DFT results

Zr2N (P42/mnm), -4.5% biaxial strain in the (001) plane, other dimensions held by DFT-PBEsol → average DOS within approximately ±0.2 eV of the Fermi level 0.545 states/eV per atom, energy relative to the unstrained structure 100.1 meV/atom, ⟨σ∥⟩ (tension positive) -24.72 GPa
O2V(B) (C2/m, monoclinic) by MACE-MPA-0 (machine-learned potential) → volume per atom 12.0 Å³ per atom; vs observed: volume = 11.42 Å³/atom (diffraction)
BaCaO6Zr2 (P4/mmm, tetragonal) by LAK → electron effective mass 0.54 m0
TiV3O8 (P2/m), +1% biaxial strain in the (001) plane by DFT-r2SCAN → d_max from O to its first coordination shell 2.005 angstrom, out-of-plane strain ε⊥ for the (001) orientation -1.226 %
A15 CoV3, under biaxial strain of +1.6% in the (001) plane by SevenNet-0 (machine-learned potential) → volume per atom 12.7 Å³ per atom
marcasite FeS2 (Pnnm), +2% biaxial strain in the (001) plane, other dimensions held by DFT-r2SCAN → computed electronic band gap 1.19 eV
SnSiGe2 (P63mc), -1.6% biaxial strain in the (0001) plane by DFT (LDA) → average DOS within approximately ±0.2 eV of the Fermi level 0.064 states/eV per atom
AgCuS4Tl2 (I-4, tetragonal) by DFT (LDA) (remark: doubtful: it includes the strain energy of another functional's geometry) → ΔHf -0.28 eV per atom
N4Nb3Ta (P-6m2, hexagonal), +1.5% (10-10) biaxial strain, out-of-plane dimension fixed by rSCAN → average DOS within approximately ±0.2 eV of the Fermi level 0.177 states/eV per atom
CrW3CN3 (P3m1) by DFT-PBEsol → volume per atom 9.6 Å³ per atom
HfSi4Ti2Zr (Pmmm, orthorhombic), 10 GPa by PET-OMat-S (machine-learned potential) → volume per atom 15.2 Å³ per atom
Cr3O (P-31c, trigonal), uniaxially strained by +2.4% along [0001] by DFT-PBEsol → lattice parameter along the a axis 4.495 angstrom, lattice parameter c 9.118 angstrom, mass density 7.159 g/cm3, average nearest-neighbor distance 1.988 angstrom, shortest O–neighbor distance in the first coordination shell 1.986 angstrom, d_max from O to its first coordination shell 2.002 angstrom
tetragonal chalcocite (Cu2S), uniaxially strained by +0.5% along [110] by DFT-PBEsol → electron effective mass 0.29 m0
Al5InN6 (R3, rhombohedral) by SevenNet-l3i5+D3(BJ) (machine-learned potential) → ΔHf -1.25 eV per atom
Pb3PtS7Zr (I4mm, tetragonal) by DFT-PBE → average DOS within approximately ±0.4 eV of the Fermi level 0.300 states/eV per atom
CaCl4Mg, ultrathin sheet by DFT-PBE → lowest zone-center optical phonon frequency (negative if imaginary) 82.67 1/cm
MnTe (P63/mmc, hexagonal), under biaxial strain of +0.5% in the (11-20) plane by MACE-MPA-0 (machine-learned potential) → volume per atom 24.1 Å³ per atom; vs observed: unstrained MnTe (P63/mmc): volume = 24.89 Å³/atom (diffraction)
GaInN6Sc4 (C2/m, monoclinic) by DFT-PBE → shortest N–neighbor distance in the first coordination shell 2.202 angstrom, d_max from N to its first coordination shell 2.303 angstrom
Ga7Te10 (R32, rhombohedral), uniaxially strained by +2.4% along [1-100] by DFT-r2SCAN → lattice parameter c 17.97 angstrom, mass density 5.211 g/cm3, average nearest-neighbor distance 2.609 angstrom, shortest Te–neighbor distance in the first coordination shell 2.560 angstrom, d_max from Te to its first coordination shell 2.705 angstrom, average transverse strain -0.395 %; vs observed: unstrained Ga7Te10 (R32): a = 14.323, c = 17.855 Å (diffraction)
MgO2Sn (P21/m, monoclinic), uniaxially strained by +1% along [010] by LAK → electron effective mass 0.69 m0
AlAs6Ga4In (Cm, monoclinic) by MACE-MPA-0 (machine-learned potential) (remark: without LO-TO splitting) → maximum zone-center phonon frequency (no LO-TO splitting) 325 1/cm
Ni3Cu (Pmmm) by PET-OMat-S (machine-learned potential) → volume per atom 11.0 Å³ per atom
S2Se4Sn3, ultrathin sheet, uniaxial strain of +2% in the sheet plane, transverse to the shortest primitive vector by DFT-PBEsol → E_vac − E_CBM 5.37 eV
Co2Ni3Si10 (I4/mmm, tetragonal) by GFN1-xTB (tight binding) → volume per atom 14.4 Å³ per atom
Hf3ZrS3Se5 (P3m1), +2.4% biaxial strain in the (0001) plane by PBE+D3(BJ) → lattice parameter along the a axis 3.766 angstrom, lattice parameter c 23.55 angstrom, mass density 6.417 g/cm3, average nearest-neighbor distance 2.624 angstrom, shortest Se–neighbor distance in the first coordination shell 2.691 angstrom, d_max from Se to its first coordination shell 2.692 angstrom
BrGa2Sb (P-6m2, hexagonal), in the unit cell of Ga2SbCl by rev-vdW-DF2 → average nearest-neighbor distance 2.669 angstrom, average of the 3 shortest interatomic distances from the Br site 2.748 angstrom
TiCd (R-3m) by DFT-PBEsol → computed electronic band gap 0.00 eV
defect chalcopyrite CdIn2Se4 by DFT (LDA) (remark: doubtful: it includes the strain energy of another functional's geometry) → ΔHf -0.50 eV per atom
CuOSSr (Pm, monoclinic) by DFT (LDA) → ΔHf -1.51 eV per atom
t-Se, uniaxially strained by +2% along [11-20] by r2SCAN+D3(BJ) → volume per atom 27.2 Å³ per atom; vs observed: unstrained Se (P3121): volume = 26.10 Å³/atom (diffraction)
Fe2Mn (P-3m1, trigonal), under biaxial strain of -2% in the (0001) plane by PET-OMat-S (machine-learned potential) → energy relative to the unstrained structure 11.85 meV/atom, ⟨σ∥⟩ (tension positive) -8.568 GPa
RbLaF4 (R-3m), +1.6% biaxial strain in the (0001) plane, other dimensions held by optB88-vdW (remark: doubtful) → hole eff. mass (directional harmonic avg.) 5.438 m0